Computed values

We ran PBE0 on KIO4 [I41/a] (remark: of the electrons alone, at long wavelengths) and found that its real part of the refractive index is 1.57 and its linear birefringence is 0.0224. As measured, it has a refractive index of 1.6205 (tetragonal, at 589 nm). When rock-salt rubidium fluoride [Fm-3m, #225] is calculated with r²SCAN, Reuss's bound at 300 K, the compression modulus is 26 GPa. In the lab, RbF (Fm-3m) shows a bulk modulus of 26.2 GPa. We ran PBE0 on copper cobalt tin sulfide [I-42m, #121] (remark: in its own antiferromagnetic order) and found that its magnetization M is 0.0 μB/atom. When C54 titanium disilicide [Fddd, #70] is calculated with RPBE, the average volume per atom is 14 Å3/atom. In experiments on it, the volume is 14.14 Å³/atom (diffraction). When AuLa [Pnma, #62] is calculated with GGA-PBE, the formation energy from the elements is -0.8 eV atom⁻¹. When hexagonal La2O3 [P-3m1] is calculated with revPBE+D3, Reuss's bound, as under hydrostatic pressure, the compression modulus is 111 GPa. Experiment gives La2O3 (P-3m1) a bulk modulus of 113 GPa (A-type hexagonal). When MgZn2-type Al2Hf is calculated with DFT-LDA, the unit cell dimension a is 5.166 Å and the lattice parameter c is 8.546 Å. When Al2Hf (P63/mmc) is measured, a = 5.25, c = 8.68 Å. We ran vdW-DF3-opt2 on titanium(III) oxychloride [Pmmn, #59] and found that its effective isotropic shear modulus μ is 32.5 GPa, its E_iso is 77.9 GPa, its Poisson's ratio of a randomly oriented polycrystal is 0.198, its elastic tensor component C11 is 152 GPa, its elastic tensor component C12 is 5.2 GPa and its elastic tensor component C13 is 17.7 GPa. We ran r2SCAN meta-GGA on aluminium oxychloride [Pmmn, #59] and found that its average volume per atom is 15 Å3/atom. Measurements on AlOCl (Pmmn) find a volume of 16.71 Å³/atom (diffraction). When SrAl2O4 [P21] is calculated with BEEF-vdW, the calculated min. direct gap is 4.39 eV. Measurements on it find an optical gap of 6.5 eV (onset of fundamental absorption in VUV spectra). When zircon-type gadolinium vanadate is calculated with r²SCAN+D4, the local spin moment on Gd is 6.88 μ_B. We ran B3LYP on PbFeO(BO3) [Pnma] and found that its elastic tensor component C33 is 95.9 GPa, its elastic tensor component C44 is 58.9 GPa and its elastic tensor component C66 is 45.1 GPa. We ran rVV10 on palladium cobaltate delafossite and found that its average volume per atom is 11 Å3/atom. When defect chalcopyrite zinc indium telluride is calculated with LAK, the unit cell dimension a is 6.327 Å and the lattice parameter c is 12.768 Å. As measured, ZnIn2Te4 (I-4) has a = 6.11, c = 12.22 Å. When ytterbium hexaboride [Pm-3m, #221] is calculated with revTPSS, the average volume per atom is 10 Å3/atom. When chromium(II) orthosilicate [Fddd, #70] is calculated with HSE06+D3 (remark: D3 may have made this false), the unit cell dimension a is 5.637 Å, the cell parameter along the b axis is 9.489 Å and the lattice parameter c is 11.089 Å. When it is measured, a = 5.701, b = 9.585, c = 11.165 Å (diffraction, on the paper's own axes).